DFT results

Compound; Symmetry; Case; Functional; Remark; Result; experiment
AuGaSeTe; R3m; (0001) plane strained biaxially by +0.5%; SevenNet-0 (machine-learned potential); -; "energy relative to the unstrained structure 0.380 meV per atom; direction-averaged in-plane stress σip (positive for tension) 0.429 GPa"; -
Ni7Al2Ge2; P-6m2; (0001) plane strained biaxially by -2.25%; GGA-PBEsol; -; "lattice parameter along the a axis 3.847 Å; lattice parameter c 9.917 Å; crystallographic density Dx 7.970 g/cm^3; mean nearest-neighbour distance 2.334 Å; minimum first-shell coordination distance d_min of Ni 2.221 Å; longest center-to-vertex distance in the Ni coordination polyhedron 2.623 Å"; -
Sn5Si3; Cm; -; optB88-vdW; -; average volume per atom 30.4 Å^3/atom; -
ScRuZn2; Fm-3m; -; GGA-PBEsol; -; "DOS within ~0.2 eV of EF 1.045 states/eV per atom; average vF 3.438 10⁵ m/s"; -
In2PSb; P3m1; -; GGA-PBE; -; bulk modulus K 45 GPa; -
Ni3Pd; R-3m; -; r2SCAN+rVV10; -; net magnetic moment μ 0.66 μ_B/atom; Ni0.75Pd0.25 (alloy, Fm-3m): saturation moment per atom 0.59 μB
Zr2MoN3; P-3m1; -; PET-OMat-S (machine-learned potential); -; lowest optical-branch frequency at the BZ center (negative for an imaginary mode) 134.7 cm^-1; -
B4N3As; Imm2; -; GFN1-xTB (tight binding); -; average volume per atom 10.3 Å^3/atom; -
HfZrTiN3; P3m1; -; SevenNet-0 (machine-learned potential); -; "C44 146.3 GPa; Poisson's ratio (Hill) 0.325; polycrystalline longitudinal elastic wave velocity vl 6.813 km s⁻¹; transverse wave speed cT in a polycrystalline solid 3.466 km s⁻¹; Debye temperature from elastic constants 516.8 K"; -
orthorhombic silicon diselenide; Ibam; (001) plane strained biaxially by -1.5%; HSE06@PBE; -; calculated lowest direct bandgap 2.819 eV; -
ScInSe2Te; R3m; -; r2SCAN+rVV10; -; harmonic average of the effective mass of holes over crystal directions 0.360 mₑ; -
Hf3C2; R3m; -; PET-OMAD-S (machine-learned potential); -; enthalpy of formation -0.82 eV/atom; -
V2O5 (vanadium(V) oxide); -; freestanding sheet; GGA-PBE; -; "lattice parameter along the a axis 3.586 Å; unit cell dimension b 11.29 Å; mean nearest-neighbour distance 1.700 Å; height difference Δz between the highest and lowest atoms 4.479 Å; minimum first-shell coordination distance d_min of O 1.578 Å; longest center-to-vertex distance in the O coordination polyhedron 2.019 Å"; -
S (sulfur); P3221; -; r2SCAN+D3(BJ); -; electron effective mass 0.64 mₑ; -
Cr3Au3C; Fd-3m; -; GGA-PBE; -; net magnetic moment μ 0.41 μ_B/atom; -
WMo; Cmmm; (100) plane strained biaxially by +0.8%; GGA-PBEsol; -; "DOS within ~0.2 eV of EF 0.551 states/eV per atom; average vF 7.697 10⁵ m/s; energy relative to the unstrained structure 3.361 meV per atom; direction-averaged in-plane stress σip (positive for tension) 4.328 GPa"; -
t-hafnia; -; at p = 5 GPa; HSE06@PBE; -; calculated energy band gap 6.46 eV; HfO2 (amorphous) at ambient pressure: band gap 5.7 eV (electron energy loss spectroscopy)
Al2AsP; P3m1; (10-10) plane strained biaxially by +1.5%; GGA-PBE; -; "energy relative to the unstrained structure 4.621 meV per atom; direction-averaged in-plane stress σip (positive for tension) 2.233 GPa"; -
Si2GeO6; C222; +2% uniaxial strain along [100]; PBEsol+D3; -; "energy relative to the unstrained structure 1.829 meV per atom; uniaxial stress σ (positive in tension) 2.074 GPa"; -
MnInGaO4; R3m; -; SevenNet-l3i5 (machine-learned potential); not the ground state; lowest optical-branch frequency at the BZ center (negative for an imaginary mode) 80.35 cm^-1; -
TaTiCo6Al4; Pmm2; -1.5% biaxial strain in the (001) plane; GGA-PBE; -; net magnetic moment μ 0.25 μ_B/atom; -
Li2GeMoSe6; R-3; -; LAK; doubtful: it includes the strain energy of another functional's geometry; enthalpy of formation -0.33 eV/atom; -
zinc-blende gallium nitride; F-43m; -; LDA; -; average volume per atom 11.1 Å^3/atom; GaN (P63mc): volume 11.52 Å³/atom (diffraction)
HfZrSe4; I-4m2; (001) plane strained biaxially by +1.5%; GGA-PBEsol; -; "lattice parameter along the a axis 5.348 Å; lattice parameter c 10.83 Å; crystallographic density Dx 6.279 g/cm^3; mean nearest-neighbour distance 2.632 Å; minimum first-shell coordination distance d_min of Hf 2.617 Å; longest center-to-vertex distance in the Hf coordination polyhedron 2.675 Å"; -
La2SbO2; I4/mmm; -; SevenNet-l3i5 (machine-learned potential); -; enthalpy of formation -2.73 eV/atom; -
CsPbCl2Br perovskite; P4/mmm; -1% [100] uniaxial strain; GGA-PBEsol; -; calculated lowest direct bandgap 1.466 eV; unstrained CsPbCl2Br (alloy, Pnma): band gap 2.88 eV
TeMoO6; P4/mmm; at p = 1.5 GPa; GGA-PBE; doubtful: the average over energy may be far from the value at the Fermi level itself, and can even change the other way; DOS within ~0.2 eV of EF 0.111 states/eV per atom; -
LiFe6SnGe3; R3m; -; SevenNet-l3i5 (machine-learned potential); -; average volume per atom 13.7 Å^3/atom; -
AgNbS3; R3; ordering with R3 symmetry, 50% of pairs unlike; GGA-PBEsol; doubtful: the gap is so narrow that the bands may be inverted; harmonic average of the effective mass of holes over crystal directions 0.968 mₑ; -
Nb2W3; I4/mmm; -; PET-MAD-S 1.6 (machine-learned potential); -; bulk modulus K 178 GPa; -
Pb2ZrGeO6; Amm2; (100) plane strained biaxially by -1.2%; revPBE; -; "energy relative to the unstrained structure 1.200 meV per atom; direction-averaged in-plane stress σip (positive for tension) -1.149 GPa"; -
L10 MnGa; -; -; GGA-PBE; -; "DOS within ~0.2 eV of EF 0.471 states/eV per atom; average vF 5.241 10⁵ m/s; DOS spin polarization near EF -27.84 %; maximum atom-resolved spin moment 2.467 μ_B"; -